Simulation summary

Formula  Symmetry  Case  Functional  Computed band gap E_g [eV]  experimental value
C18H8S4  P21/c  -  HSE06+D3  2.65  -
A15 IrTi3  -  -  HSEsol  0.00  band gap 0 eV (A15, a metal, no gap)
ordered Sr0.75Ca0.25Se  Pm-3m, cubic  under +3.38% shear between [110] and [001]  GW (G₀W₀@PBE)  3.35  -
Ir2VTa  P4/mmm, tetragonal  ordered P4/mmm structure with 100% unlike-atom pairs  v2-sregTM  0.00  -
PtSnTi2S8  P3m1, trigonal  -1.6% (0001) biaxial strain  HSE06 hybrid DFT  0.89  -
LaNa2BiS4  P-1  -3% uniaxial strain along [001], other dimensions held  HSE06 hybrid DFT  3.17  -
Cu2In2Te3S  C2  +2.4% uniaxial strain along [001]  HSE06 hybrid DFT  1.01  -
AlCu2Ca  R-3m, rhombohedral  -  HSE12s  0.00  -
SrO6Br2  C2/c, monoclinic  fixed BaO6Br2 cell  TPSS  4.54  -
C6H5NSe3  P21/m  at 1 GPa  r2SCAN meta-GGA  0.72  -
CuGeSiP3  Cm, monoclinic  -0.75% (100) biaxial strain  r2SCAN meta-GGA  0.00  -
SnSSe  Pmc2_1, orthorhombic  -  B1WC  1.52  SnSSe (alloy, P-3m1): band gap 1.59 eV (nanostructure, diffuse reflectance)
InAuCa  Pnma, orthorhombic  at 3 gigapascals  DFT (PBEsol)  0.00  -
CrTlO2Cl2  Pmm2, orthorhombic  spin-unpolarized  rVV10  0.00  -
ScAl4N5  Immm  -2.4% biaxial strain in the (001) plane  HSE06 hybrid DFT  2.82  Sc0.20Al0.80N (wurtzite, P63mc): band gap 5.4 eV (film, optical absorption)
ReMoTiS6  P3m1, trigonal  at 1 gigapascals  HISS  0.00  -
delafossite InAgO2  -  -2% (11-20) biaxial strain  HSE06 hybrid DFT  1.70  unstrained InAgO2 (3-layer polytype, R-3m): band gap 2.1 eV (powder, diffuse reflectance)
NiNb2Ta8  C2/m, monoclinic  -  DFT (PBEsol)  0.00  -
MnLaGe  P4/nmm, tetragonal  -  HSE06 hybrid DFT  0.00  -
GaIn2BP4  Aem2, orthorhombic  -  DFT-LDA  0.47  -
GaInO3  C2/c, monoclinic  -  HSE06 hybrid DFT  3.22  GaInO3 (β-Ga2O3 type, C2/m): band gap 3.3 eV (approximate)
ZnZrMg  P4/nmm, tetragonal  under +1.5% shear between [100] and [001]  HSE06 hybrid DFT  0.00  -
ZrI2  P-3m1, trigonal  -  MN12-SX  0.00  ZrI2 (α (β-MoTe2 type), P21/m): band gap 0.1 eV (approximate, electrical)
ordered Sn0.5Si0.5O2  P4_122, tetragonal  -  OFR2  2.71  -
ZrTe5  Cmcm, orthorhombic  -  revPBE0  0.53  optical gap 0.03 eV (single crystal, 3e+16 carriers per cm³, low-carrier sample A, absorption onset well above the 6 meV band gap, optical conductivity)
ordered In0.25Al0.75As  Fmmm, orthorhombic  -  HSE06 hybrid DFT  0.00  -
ZnSc2GeO5  P3m1, trigonal  -  rev-vdW-DF2  1.85  -
PtLuCd2  Cmcm, orthorhombic  fixed Cd2LaPt cell  GAM  0.00  -
Sr6TeS4Se  C2/m, monoclinic  -  HSE06 hybrid DFT  2.97  -
chalcopyrite AgGaSe2  I-42d  +3.38% shear strain between [001] and [110]  r2SCAN50  3.86  unstrained AgGaSe2 (I-42d): band gap 1.79 eV
Fe3B  I-42m, tetragonal  -  HSE06 hybrid DFT  0.00  -
Zn2AgBa  R-3m, rhombohedral  -  HSE06 hybrid DFT  0.00  -